Simulation summary

According to GGA-PBEsol, monoclinic InCuH2O2 in C2 has a shortest H–X distance (X in the first shell) of 0.989 angstrom and a distance from hydrogen to the furthest atom in its first coordination sphere of 0.989 angstrom. At the r²SCAN level, Cs2SnPbBr3Cl3 in Pmmm (remark: doubtful: it includes the strain energy of another functional's geometry) shows an enthalpy of formation of -1.61 eV per atom. According to GGA-PBE, tetragonal lithium manganese arsenate in I-4 (+0.8% uniaxial strain along [001]) has a cell length a of 4.961 angstrom, a lattice parameter c of 8.015 angstrom, a density ρ of 3.380 g/cc, a mean NN distance of 1.819 angstrom, a shortest O–X distance (X in the first shell) of 1.728 angstrom and a distance from oxygen to the furthest atom in its first coordination sphere of 1.728 angstrom. At the GGA-PBE level, cubic LiPb2O6I in Fm-3m (+3% biaxial strain in the (111) plane) shows a cell length a of 8.195 angstrom, a density ρ of 7.787 g/cc, a mean NN distance of 2.098 angstrom, a shortest O–X distance (X in the first shell) of 1.910 angstrom, a distance from oxygen to the furthest atom in its first coordination sphere of 2.189 angstrom and a strain component in the direction normal to (111) of -1.830 %. In experiments on ScN (Fm-3m), the band gap is 0.9 eV. At the B3LYP level, h-ScN in P63/mmc shows a computed bandgap energy of 1.93 eV. According to GGA-PBE, tetragonal WNiCuAl in P4mm (on the lattice of TiNiCuAl) has a density of states within about 0.2 eV of the Fermi energy of 0.593 states/eV per atom, a Fermi-surface average of v_F of 4.345 10⁵ m/s, a direction-averaged Drude plasma frequency of 5.250 eV, a basal-plane Drude plasma energy ħω_p of 5.564 eV, a bare c-axis plasma frequency ω_p,c of 4.560 eV and a directionally averaged resistivity–mean free path product of 9.456 10⁻¹⁶ Ω m². At the DFT-LDA level, a free-standing 2D crystal of tantalum disulfide (+3.2% biaxial strain in its plane) shows a mean NN distance of 2.465 angstrom, a distance between the outermost atomic planes of 2.964 angstrom, a shortest Ta–X distance (X in the first shell) of 2.465 angstrom and a distance from tantalum to the furthest atom in its first coordination sphere of 2.465 angstrom. According to GGA-PBEsol, a free-standing 2D crystal of cobalt(II) bromide has a magnetization M of 0.98 μB per atom. According to GGA-PBE, monoclinic Sr2SbVO6 in Pm (+2% uniaxial strain along [100]) has a distance from strontium to the furthest atom in its first coordination sphere of 2.790 angstrom and a ⟨ε_⊥⟩ of -0.711 %. According to GGA-PBE, cubic manganese gallium nitride in Pm-3m (no spin) has a density of states within about 0.4 eV of the Fermi energy of 1.440 states/eV per atom and a total energy relative to the ferromagnetically initialized calculation of 129.2 meV per Mn atom. Measurements on Si0.5Ge0.5 (alloy, amorphous) find an optical gap of 1.43 eV (film, hydrogenated a-Si,Ge:H, about 50 at.% Ge, magnetron sputtered, Tauc plot). At the B3PW91 level, orthorhombic ordered Si0.5Ge0.5 in Pmna shows a computed bandgap energy of 1.47 eV. At the PET-OMat-S (machine-learned potential) level, hexagonal YbC6 in P63/mmc shows a cell volume per atom of 10.0 Å3/atom. According to r²SCAN, cubic ordered AlSb0.25As0.75 in P-43m (remark: without LO-TO splitting) has a top zone-centre optical mode of 393 cm⁻¹. In the lab, unstrained CuS (P63/mmc) shows a volume of 17.04 Å³/atom (diffraction). According to MACE-MPA-0 (machine-learned potential), tetragonal copper(II) sulfide in P42/mmc (+0.5% uniaxial strain along [110]) has a cell volume per atom of 18.0 Å3/atom. According to GGA-PBE, hexagonal MnNiGe in P63/mmc (+1.5% uniaxial strain along [1-100]) has a ⟨ε_⊥⟩ of -0.422 %. At the PET-OMAD-S (machine-learned potential) level, trigonal ordered Ga0.5Al0.5As0.5Sb0.5 in P3m1 (-1.6% uniaxial strain along [0001]) (remark: without LO-TO splitting) shows a top zone-centre optical mode of 321 cm⁻¹. According to SevenNet-0 (machine-learned potential), tetragonal ThCo2Ge2 in P4/nmm has a B_0 of 140 GPa. At the SevenNet-0 (machine-learned potential) level, ScInN2 in P4/mmm (+3% uniaxial strain along [001]) shows a cell volume per atom of 12.4 Å3/atom. At the rev-vdW-DF2 level, Ge2Si in P3m1 (+4.5% biaxial strain in the (0001) plane) shows an energy relative to the unstrained structure of 41.78 meV/atom and a mean in-plane stress (negative in compression) of 5.908 GPa. At the rev-vdW-DF2 level, trigonal PtReSe4 in P3m1 (at 1.5 GPa) shows a cell volume per atom of 20.9 Å3/atom. According to GGA-PBEsol, monoclinic NbW2CN2 in C2 has a shortest C–X distance (X in the first shell) of 2.181 angstrom and a distance from carbon to the furthest atom in its first coordination sphere of 2.205 angstrom. At the GGA-PBE level, monoclinic Ru5Pt3Ni2 in P2/m (remark: doubtful: it includes the strain energy of another functional's geometry) shows an enthalpy of formation of 0.15 eV per atom. According to PBE+U, tetragonal Gd2Cu6As5 in I4/mmm has a largest on-site spin moment of 6.920 Bohr magnetons. According to GGA-PBEsol, FePtPdNi in Pmmm has a density of states within about 0.2 eV of the Fermi energy of 0.825 states/eV per atom, a Fermi-surface average of v_F of 3.055 10⁵ m/s, a DOS spin polarization near E_F of -57.04 % and a largest on-site spin moment of 3.278 Bohr magnetons. Experiment gives SnO2 (tetragonal, P42/mnm) a formation enthalpy of -580.7 kJ/mol (298 K). According to GGA-PBE, α-PbO2-type SnO2 in Pbcn (remark: doubtful: it includes the strain energy of another functional's geometry) has an enthalpy of formation of -1.61 eV per atom. In experiments on unstrained GeSe (R3m), c = 10.01 Å (powder XRD). In experiments on unstrained GeSe (orthorhombic, Pnma), the density is 5.6 g/cm³ (298 K). At the GGA-PBEsol level, rhombohedral germanium selenide in R3m (-1% biaxial strain in the (0001) plane) shows a cell length a of 3.880 angstrom, a lattice parameter c of 9.912 angstrom, a density ρ of 5.844 g/cc, a mean NN distance of 2.656 angstrom, a shortest Ge–X distance (X in the first shell) of 2.656 angstrom and a distance from germanium to the furthest atom in its first coordination sphere of 2.923 angstrom. At the GGA-PBEsol level, monoclinic Al2TaPO8 in P2 shows an enthalpy of formation of -2.71 eV per atom. According to GGA-PBE, tetragonal MgCuPCl in P4/mmm has a cell volume per atom of 17.8 Å3/atom. At the MS2 level, rock-salt potassium fluoride (at 4 GPa) shows a conduction-band effective mass of 0.53 m_0. At the GGA-PBEsol level, orthorhombic CoNi2Si6 in Immm (-2% uniaxial strain along [010]) shows a computed bandgap energy of 0.00 eV. At the vdW-DF-C09 level, GeSi2 in P-3m1 (-3.6% biaxial strain in the (0001) plane, other dimensions held) (remark: doubtful: the gap is so narrow that the bands may be crossed or inverted) shows a computed smallest direct gap of 1.181 eV. At the EAM (force field) level, monoclinic FeCo2Ni in P2/m (remark: without LO-TO splitting) shows a top zone-centre optical mode of 313 cm⁻¹.